Calculated properties

Compound & Symmetry & System & observed & Theory & Result \\
\hline
GdPt2AgZn2 & Imm2 & +2.4% biaxial strain in the (001) plane & - & DFT-PBE & density of states within about 0.2 eV of the Fermi level 0.409 states/eV per atom; spin polarisation near the Fermi level -13.15 %; largest spin moment on one atom 6.801 μB; energy relative to the unstrained cell 10.23 meV/atom; mean in-plane stress, positive in tension 3.863 GPa \\
ZrGeO$_4$ & I$\bar{4}$m2 & (110)-plane biaxial strain: +1.5% & unstrained ZrGeO4 (I41/a): volume = 10.41 Å³/atom (diffraction) & DFT-PBEsol & volume 12.6 Å³/atom \\